DFT results

tetragonal MnZn<sub>2</sub>CoSe<sub>4</sub> in #111, +1.5% [001] uniaxial strain | DFT (r2SCAN) | maximum local spin moment 4.292 μ_B | E(ε) − E(0) 0.755 meV/atom | tension-positive uniaxial stress 0.698 GPa
rhombohedral PdNiF<sub>6</sub> in #148 | MN15-L | maximum local spin moment 1.836 μ_B
Mn9CoPt2 in P-3m1 | hybrid DFT (HSE06) (remark: not the ground state; doubtful: the run may have ended in a false, metastable or unconverged electronic or spin state) | maximum local spin moment 3.760 μ_B
rhombohedral Li<sub>2</sub>NiO<sub>2</sub> in #166 | DFT (PBEsol) | maximum local spin moment 1.518 μ_B
triclinic CoSnCl<sub>5</sub>F in #1, P = 2 GPa | HISS | maximum local spin moment 2.705 μ_B
Ni<sub>2</sub>SiO<sub>4</sub> spinel, biaxial ε<sub>∥</sub> = +0.8%, (110) plane | Hartree-Fock | maximum local spin moment 1.905 μ_B | E(ε) − E(0) 1.628 meV/atom | direction-averaged in-plane stress σ<sub>ip</sub> (positive for tension) 3.392 GPa [observed: unstrained Ni2SiO4 (Pnma): ordered moment = 2.03 μB (for Ni, 2 K, neutron powder diffraction)]
tetragonal NaTbO<sub>2</sub> in #141, biaxial ε<sub>∥</sub> = +1%, (001) plane | PBEsol+U | maximum local spin moment 5.889 μ_B
rhombohedral Mn<sub>3</sub>Mg<sub>2</sub>STe<sub>4</sub> in #160 | AK13 (remark: not the ground state) | maximum local spin moment 4.590 μ_B
CuSiO3 in Pmma, -0.5% biaxial strain in the (001) plane | rVV10 (remark: not the ground state) | maximum local spin moment 0.664 μ_B | E(ε) − E(0) 0.309 meV/atom | direction-averaged in-plane stress σ<sub>ip</sub> (positive for tension) -0.841 GPa
trigonal LiFeO<sub>6</sub>Cl in #149 | DFT (PBEsol) | maximum local spin moment 1.558 μ_B
monoclinic Zr<sub>4</sub>VCr<sub>3</sub>Ge<sub>4</sub> in #12 | DFT (r2SCAN) (remark: doubtful: two programs disagree under PBEsol) | maximum local spin moment 3.171 μ_B
orthorhombic BaSrCaFeO<sub>5</sub> in #44, P = 8 GPa | PBEsol+SOC (remark: doubtful) | maximum local spin moment 1.871 μ_B
rhombohedral ZnCrF<sub>6</sub> in #148 | B1WC | maximum local spin moment 1.901 μ_B
tetragonal MnGa<sub>2</sub>S<sub>4</sub> in #82, biaxial ε<sub>∥</sub> = +3%, (001) plane | DFT (PBEsol) | maximum local spin moment 4.145 μ_B | E(ε) − E(0) 5.495 meV/atom | direction-averaged in-plane stress σ<sub>ip</sub> (positive for tension) 1.352 GPa
Na3MnH6 in No. 148, -3.6% biaxial strain in the (11-20) plane | hybrid DFT (HSE06) | maximum local spin moment 1.715 μ_B | E(ε) − E(0) 6.727 meV/atom | direction-averaged in-plane stress σ<sub>ip</sub> (positive for tension) -2.854 GPa
monoclinic La<sub>2</sub>CrMoO<sub>8</sub> in #5, [001] axis strained by +3%, remaining dimensions unchanged | hybrid DFT (HSE06) | maximum local spin moment 1.676 μ_B
tetragonal Ba<sub>2</sub>CrNbS<sub>4</sub>O<sub>2</sub> in #139 | r2SCAN+SOC (remark: not the ground state) | maximum local spin moment 2.866 μ_B | maximum absolute site-resolved orbital moment m<sub>orb</sub> 0.021 μ_B
Ba2SnMnO6 in Fm-3m | DFT (r2SCAN) (remark: not the ground state) | maximum local spin moment 2.639 μ_B
monoclinic V<sub>3</sub>GaO<sub>8</sub> in #8, -3.6% [010] uniaxial strain | r2SCANh | maximum local spin moment 1.457 μ_B | E(ε) − E(0) 5.000 meV/atom | tension-positive uniaxial stress -2.948 GPa
trigonal CsNaMoCl<sub>6</sub> in #149, biaxial ε<sub>∥</sub> = +1.2%, (0001) plane | r2SCAN+rVV10 | maximum local spin moment 1.522 μ_B
monoclinic GdSiO in #12, -1% [11-20] uniaxial strain | r2SCANh | maximum local spin moment 6.935 μ_B | E(ε) − E(0) 0.973 meV/atom | tension-positive uniaxial stress -1.752 GPa
rhombohedral VFeF<sub>6</sub> in #148, biaxial ε<sub>∥</sub> = +2%, (0001) plane | hybrid DFT (HSE06) | maximum local spin moment 4.277 μ_B
cubic Co<sub>3</sub>PtN in #221 | HSE12 | maximum local spin moment 2.033 μ_B
triclinic MoN<sub>2</sub>F<sub>4</sub> in #2 | rMS-RPBEl | maximum local spin moment 1.743 μ_B
monoclinic AgMnO<sub>2</sub> in #12 | hybrid DFT (HSE06) (remark: not the ground state) | maximum local spin moment 3.519 μ_B
orthorhombic TaRuO<sub>4</sub> in #65 | hybrid DFT (HSE06) | maximum local spin moment 0.757 μ_B
MnSnF6 in R-3 | DFT (PBEsol) (remark: not the ground state) | maximum local spin moment 4.318 μ_B
Pb2MnO2Cl2 in I4/mmm | sX-LDA | maximum local spin moment 4.663 μ_B
tetragonal K<sub>2</sub>FeGeTe<sub>4</sub> in #121, -1% [001] uniaxial strain | r2SCAN+rVV10 | maximum local spin moment 3.490 μ_B | E(ε) − E(0) 0.586 meV/atom | tension-positive uniaxial stress -0.589 GPa
rhombohedral LiFeHf<sub>2</sub>O<sub>6</sub> in #146, constrained to the LiFeTi<sub>2</sub>O<sub>6</sub> lattice | DFT (r2SCAN) | maximum local spin moment 4.006 μ_B
rhombohedral NiRhF<sub>6</sub> in #148, biaxial ε<sub>∥</sub> = -2.4%, (0001) plane | hybrid DFT (HSE06) | maximum local spin moment 1.787 μ_B
monoclinic Rb<sub>4</sub>RuO<sub>4</sub> in #12, +3.38% shear, axes [100] and [010] | r2SCAN+D3(BJ)-ATM | maximum local spin moment 1.125 μ_B | E(ε) − E(0) 0.650 meV/atom | shear stress τ 0.291 GPa